DFT results

| formula | space group | method | calculated VBM–CBM gap [eV] | measured |
|---|---|---|---|---|
| CdZnSSe | P63mc | HSE06 hybrid DFT | 2.25 | Cd0.5Zn0.5S0.5Se0.5 (wurtzite, P63mc): band gap = 2.43 eV (film, 300 K, optical transmission) |